Calculated properties

DD-RSH-CAM predicts that KAgMgS2 [No. 13] has a calculated minimum vertical band gap of 4.168 eV.
HSE06 gives Ag3SO4F [P-43m] (-3% uniaxial strain along [110]) a calculated minimum vertical band gap of 3.713 eV, an E(ε) − E(0) of 0.910 meV atom⁻¹ and an axial stress under uniaxial loading (tensile positive) of -0.701 GPa.
HSE06 gives magnesium metavanadate [No. 38] a calculated minimum vertical band gap of 3.771 eV.
SCAN predicts that AgAlS2 [P3m1] has a calculated minimum vertical band gap of 2.351 eV. In experiments on AgAlS2 (I-42d), the band gap is 3.13 eV (single crystal, room-temperature gap).
Hartree-Fock gives HgSb2Se2Cl2 [No. 12] (+2.4% biaxial strain in the (001) plane, other dimensions held) a calculated minimum vertical band gap of 5.974 eV.
N12-SX gives hafnium disulfide [No. 166] a calculated minimum vertical band gap of 3.065 eV.
SOGGA11-X predicts that AgGa3P2Se2 [No. 115] has a calculated minimum vertical band gap of 3.483 eV.
HSE06+D3 predicts that hydrogen [No. 205] (at 1 GPa) has a calculated minimum vertical band gap of 11.41 eV. When H2 (solid, P63/mmc) at ambient pressure is measured, the band gap is 15.0 eV (solid molecular hydrogen).
HSE06 predicts that Mg2HfTiO6 [No. 146] (+1.5% uniaxial strain along [0001], other dimensions held) has a calculated minimum vertical band gap of 5.472 eV.
QSGW gives Mg3ZnO4 [No. 221] (-3% uniaxial strain along [111]) a calculated minimum vertical band gap of 7.244 eV.
evGW@r2SCAN gives CsK2Br3 [No. 71] (at 2 GPa) a calculated minimum vertical band gap of 7.959 eV.
HSE06 gives SrCaF4 [No. 141] a calculated minimum vertical band gap of 9.095 eV.
mBJ predicts that Ba2AuO2F [No. 166] has a calculated minimum vertical band gap of 3.453 eV.
r2SCANh predicts that SiSbH [No. 160] has a calculated minimum vertical band gap of 2.596 eV.
DD-r2SCANH gives Mg2Zn3CdSe2Te4 [C2] a calculated minimum vertical band gap of 2.475 eV.
LDA (VWN) gives gallium arsenide [No. 136] a calculated minimum vertical band gap of 0.228 eV. As measured, GaAs (sphalerite, F-43m) has a band gap of 1.43 eV (at Γ).
TASK predicts that silicon phosphide [No. 164] has a calculated minimum vertical band gap of 2.612 eV. Experiment gives SiP (Cmc21) a band gap of 1.71 eV.
HSE06 predicts that KCdAs [No. 129] has a calculated minimum vertical band gap of 0.895 eV.
HSEsol predicts that Cu2ZnSnSeTe3 [No. 8] (+3% biaxial strain in the (001) plane, other dimensions held) (remark: doubtful) has a calculated minimum vertical band gap of 0.441 eV.
PBEsol predicts that Al2AsSb [No. 156] (at 2 GPa) has a calculated minimum vertical band gap of 0.395 eV.
HSE06 gives BSiSbN4 [No. 146] (on the lattice of BSiPN4) (remark: doubtful: two programs disagree under PBEsol) a calculated minimum vertical band gap of 5.431 eV.
DSH gives InScMo2O8 [P-3m1] a calculated minimum vertical band gap of 4.928 eV.
DD-RSH-CAM+SOC predicts that rh-indium oxide (+1.5% biaxial strain in the (11-20) plane) has a calculated minimum vertical band gap of 3.618 eV. Measurements on unstrained In2O3 (cubic bixbyite, Ia-3) find a band gap of 2.9 eV.
M11 predicts that GeSi5 [No. 156] (at 0.5 GPa) has a calculated minimum vertical band gap of 6.229 eV.